Calculated properties

Calculations on marcasite-type FeSe2 [Pnnm] (temperature: 600, doping: 21) with scattering in proportion to the density of states in r2SCAN with spin-orbit coupling yield a Seebeck coefficient with 10²¹ electrons per cm³ at 600 K, with scattering in proportion to the density of states of -120 μV/K and a Seebeck coefficient with 10²¹ holes per cm³ at 600 K, with scattering in proportion to the density of states of 19 μV/K.
Calculations on PdCd [P4/mmm] with r2SCAN yield a formation energy of -0.46 eV/atom.
With HSE06, we obtain for Nb$_{2}$Pd$_{3}$Se$_{8}$ [Pbam, No. 55] a magnetic moment of 0.00 μB/atom.
Calculations on ordered SnSe$_{0.5}$S$_{0.5}$ [R3m, No. 160] with r2SCAN yield a density-of-states mass of the electrons of 1.04 mₑ, an electron mass in the lightest direction of 0.18 mₑ, an electron mass in the heaviest direction of 0.21 mₑ, an electrons' distance to the next band at their edge of 1.27 eV, a density-of-states mass of the holes of 0.80 mₑ and a hole mass in the lightest direction of 0.18 mₑ.
With an optimally tuned hybrid (PBE-based), we obtain for Rb$_{2}$MoSe$_{4}$ [P2$_{1}$/m, No. 11] a tuned share of exact exchange at short range of 24.3 % and a spread of the Wannier function that it's tuned on of 2.71 Å².
Calculations on ZnIn$_{2}$S$_{4}$ [P2$_{1}$/m, No. 11] with r2SCAN yield a density of 4.28 g/cm³, an energy above competing phases of 0 meV/atom and a cohesive energy of 3.41 eV/atom. When ZnIn2S4 ((III)a layered polytype, R3m) is measured, the density is 4.38 g/cm³.
Calculations on SmThN$_{2}$ [R-3m, No. 166] with PBEsol, at 300 K with vibrations yield a volume at 300 K with vibrations by PBEsol of 16.48 Å³ per atom.
Calculations on Pr$_{6}$O$_{8}$Se [P-31m, No. 162] with r2SCAN (remark: 4f moments left out) yield a magnetic moment of 0.00 μB/atom.
With PBEsol, we obtain for TaNb$_{2}$GaB$_{4}$ [P-6m2, No. 187] a logarithmic mean energy of the phonons that couple of 30.7 meV, a London penetration depth without defects of 41 nm, a coherence length without defects of 1328 nm and a product of λ and the phonons' mean square energy of 917 meV².
Calculations on Ta2WH2 [Imm2] with r2SCAN yield a volume of 11.3 Å³/atom.
With HSE06, we obtain for BiAl(BO3)2 [C2] a calculated least direct gap of 6.14 eV.
Calculations on Ni$_{2}$BeSi [Fm-3m, No. 225] with r2SCAN yield a resistivity at 300 K of a square wire 8 nm wide in r2SCAN of 17.5 μΩ cm.
Calculations on MgPd2Sn [Fm-3m] (wavelength: 633, thickness: 10) with PBE yield a yellowness b* of -21, a chroma C* of 23, a share of sunlight that a flat surface absorbs of 33 %, a share of daylight that a film 10 nm thick passes of 59 % and a width of the hyperbolic range of photon energy of 0.00 eV.
With HSE06, we obtain for CuAu-ordered CuGaS2 [P-4m2] a calculated least direct gap of 1.74 eV, a density of 4.33 g/cm³ and an energy above competing phases of 12 meV/atom. Measurements on CuGaS2 (I-42d) find a band gap of 2.4 eV. Measurements on CuGaS2 (gallite, I-42d) find a density of 4.35 g/cm³ (calculated from X-ray cell).
With r2SCAN with independent particles and HSE06's gap, at long wavelengths, we obtain for KVMoO$_{6}$ [Cc, No. 9] (gap: HSE06, wavelength: 589, thickness: 500) a long-wave refractive index by independent particles of 2.16 and a long-wave birefringence by independent particles of 0.191.
Calculations on HgSb$_{2}$S$_{4}$ [C2/m, No. 12] with r2SCAN+D4 yield a volume of 28.5 Å³/atom.
Calculations on Ag2HgZn [P4/mmm] with isotropic Eliashberg theory in PBEsol yield a superconducting temperature by isotropic Eliashberg theory of 0.1 K.
With r2SCAN, we obtain for Ag4IBr4Cl [Cm] a formation energy of -0.39 eV/atom.
With r2SCAN, we obtain for CsSnIF₂ [No. 8] a formation energy of -2.14 eV/atom.
With r2SCAN, of the electrons alone, at long wavelengths, we obtain for dolomite-type BaSn(BO$_{3}$)$_{2}$ a birefringence of 0.104 and a refractive index of 1.748.
Calculations on RbScF$_{4}$ [P4/mmm, No. 123] with r2SCAN+rVV10, averaged at 300 K yield a mean hole mass of 1.82 mₑ.
With PBEsol, with HSE06's band energies, we obtain for RbTlO$_{2}$ [R-3m, No. 166] (carriers: electrons) an electron mobility from full matrix elements, along the best axis of 210 cm²/(V s), an electron mobility in the basal plane, where the crystal is tetragonal, trigonal or hexagonal of 210 cm²/(V s), an electron mobility along c of 130 cm²/(V s), a weighted electron mobility, the mobility times the density-of-states mass to the power 3/2 of 31 cm²/(V s), a momentum relaxation time of electrons of 33 fs and a size of the Seebeck coefficient with 10¹⁸ electrons per cm³, by that model of 290 μV/K.
With r2SCAN, we obtain for LuPdGa [Pnma] a width of the hyperbolic range of photon energy of 0.00 eV, a chroma C* of 16, a lightness L* of 80, a redness a* of 1, a yellowness b* of 15 and a least plasma energy over polarisations of 3.51 eV.
Calculations on PbBi$_{2}$PdSe$_{4}$ [R-3m, No. 166] with rev-vdW-DF2 yield a formation energy of -0.33 eV/atom.
With r2SCAN+D4, we obtain for LuHI$_{2}$ [R3m, No. 160] a volume of 25.8 Å³/atom.
With PBEsol with the coupling to phonons, we obtain for B2 LuPd a Sommerfeld coefficient γ of 3.30 mJ/(mol K²).
Calculations on MgAlP$_{8}$ [P-1, No. 2] with r2SCAN yield a highest vibration at Γ, without the longitudinal shift of 443 cm⁻¹, a lowest optical vibration of 115 cm⁻¹ and a root-mean-square frequency of the vibrations of 301 cm⁻¹.
Calculations on Rh$_{3}$S$_{8}$ [R-3, No. 148] with r2SCAN, from the optical spectrum yield a plasma energy of the free electrons of 2.14 eV.
With r2SCAN, we obtain for SrPd$_{9}$Sn$_{2}$P$_{3}$ [P6$_{3}$/mmc, No. 194] a density of 8.27 g/cm³, a cohesive energy of 4.32 eV/atom and a states at Fermi level of 0.588 per eV per atom.
Calculations on LuCl$_{3}$ [C2/m, No. 12] with r2SCAN+rVV10 yield a magnetic moment of 0.00 μB/atom.
Calculations on Sr2Pt2Cd [Immm] with r2SCAN yield a share of sunlight that a flat surface absorbs of 47 %, a plasmonic quality −ε1/ε2 at 633 nm of 0.06, a reflectance at 633 nm of 42 %, a transmittance of daylight through a film 10 nm thick of 38 %, a contrast of the reflectance between polarisations at 633 nm of 28 points and a ratio of the second-greatest to the greatest of the three principal plasma energies of 0.98.
With HSE06, we obtain for chalcopyrite CuInTe$_{2}$ a calculated band gap of 0.88 eV. When it is measured, the band gap is 0.95 eV.